[HSE12s] AgZn5 (F-43m): volume per atom = 16 Å^3/atom
[HSE06+D3(BJ)] 3R-MoSe2: calculated bandgap energy = 1.1 eV; vs observed: MoSe2 (3-layer polytype, R3m): optical gap = 1.51 eV (nanostructure, 2 layers, photoluminescence)
[r2SCAN+rVV10] Sn2H2Cl4 (P21/c): minimum first-shell coordination distance d_min of H = 1.699 angstrom, distance from hydrogen to the furthest atom in its first coordination sphere = 1.699 angstrom
[DFT (r2SCAN)] chalcopyrite AgAlSe2 (I-42d): C13 = 51.84 GPa, C33 = 69.83 GPa, C44 = 21.43 GPa, ν (Hill average) = 0.365, aggregate compressional wave velocity V_P = 4.101 km s⁻¹, polycrystalline transverse sound velocity = 1.893 km s⁻¹
[DFT-PBEsol] Li3UO4 (I4/mmm): volume per atom = 10 Å^3/atom
[MACE-MPA-0 (machine-learned potential)] Sc3Te2S2 (C2/m): bulk elastic modulus = 40 GPa
[hybrid DFT (HSE06)] PbTl2MoWO8 (R3m): calculated smallest direct gap = 4.703 eV
[DFT-PBEsol] Ir5Ni (Cmmm), cell parameters taken from Ir5Pt: density of electronic states g(E) within roughly 0.2 eV on either side of the Fermi level = 1.339 states/eV per atom
[PET-MAD-S 1.6+D3(BJ) (machine-learned potential)] Ba3Ti2O7 (Imm2), -3% equibiaxial strain in (010): energy relative to the unstrained structure = 19.62 meV per atom, direction-averaged in-plane stress σ_ip (positive for tension) = -8.492 GPa
[SevenNet-0 (machine-learned potential)] Ti3CoS6 (R-3): volume per atom = 17 Å^3/atom
[hybrid DFT (HSE06)] La2Co2Si (R-3m): formation enthalpy = -0.2 eV/atom
[rSCAN] Mg2Y3Sn (P-3m1), +2.4% equibiaxial strain in (0001), other strain components zero: density of electronic states g(E) within roughly 0.2 eV on either side of the Fermi level = 0.632 states/eV per atom
[DFT (r2SCAN)] CdSnBr6 (P3): hole eff. mass (directional harmonic avg.) = 1.000 m0, energy per atom referenced to the R-3 atomic arrangement = 27.39 meV per atom
[MACE-MPA-0+D3(BJ) (machine-learned potential)] C10H4Cl4N2O2 (C2/c), under an applied pressure of 1.5 GPa (remark: without LO-TO splitting): top zone-centre optical mode = 3055 cm⁻¹
[HISS] V2ReS4Se2 (P3m1): magnetic moment = 0.3 μB/atom
[PET-OMat-S (machine-learned potential)] SrNiPdSi (R3m): volume per atom = 20 Å^3/atom
[HISS] Nb4Cu3 (P6/mmm): C33 = 345.6 GPa, C44 = 68.36 GPa, ν (Hill average) = 0.326, aggregate compressional wave velocity V_P = 5.553 km s⁻¹, polycrystalline transverse sound velocity = 2.822 km s⁻¹, Θ_D (elastic) = 379.9 K
[DFT-PBEsol] In3Sn4 (C2/m): formation enthalpy = 0.1 eV/atom
[optPBE-vdW] La2Ir3CuIn4 (P-4m2): density of electronic states g(E) within roughly 0.2 eV on either side of the Fermi level = 0.667 states/eV per atom
[DFT (r2SCAN)] L12 TiPd3, +2.4% equibiaxial strain in (111), other strain components zero: mean distance to the closest neighbouring atom = 2.775 angstrom, minimum first-shell coordination distance d_min of Pd = 2.775 angstrom, distance from palladium to the furthest atom in its first coordination sphere = 2.819 angstrom
[AM05] ordered Hg0.75Mg0.25S0.5Se0.5 (Cmm2): calculated smallest direct gap = 0.146 eV
[DFT (r2SCAN)] Zr2NiGa (P4/mmm): volume per atom = 17 Å^3/atom
[DFT-PBEsol] Ta2Co3Ir (R-3m): density of electronic states g(E) within roughly 0.2 eV on either side of the Fermi level = 1.343 states/eV per atom, spin polarization near the Fermi level = -20.00 %, maximum atom-resolved spin moment = 0.454 Bohr magnetons
[DFT-PBEsol] Nb6MnIn (Pm-3): ν (Hill average) = 0.318, aggregate compressional wave velocity V_P = 5.747 km s⁻¹, polycrystalline transverse sound velocity = 2.970 km s⁻¹, Θ_D (elastic) = 384.9 K
[optB88-vdW] Al2PoTe2 (Imm2): calculated bandgap energy = 0.3 eV
[r2SCAN0] BeTiIrGa (F-43m): calculated smallest direct gap = 2.093 eV
[DFT (r2SCAN)] Ta3MoO8 (I4/mmm): formation enthalpy = -2.5 eV/atom
[PET-OMat-S (machine-learned potential)] MoMg6 (Fm-3m): formation enthalpy = 0.2 eV/atom
[MS1] Cr3Cu (P63/mmc): calculated bandgap energy = 0.0 eV
[HSE12] Ba2CdO3 (I4/mmm): calculated bandgap energy = 3.2 eV
[GW (G₀W₀@r2SCAN)] Pb3ZnTaNbO9 (P3m1) (remark: doubtful: the step to a band edge, which was taken from another method's bands, may not hold here): calculated bandgap energy = 4.4 eV
[MACE-MPA-0+D3(BJ) (machine-learned potential)] Li3NbS2Se2 (Cc), Cc-type order, 67% pairs of dissimilar atoms (remark: doubtful: a label or description may not fit the structure that was computed): energy per atom referenced to the Cmm2 atomic arrangement = 1.251 meV per atom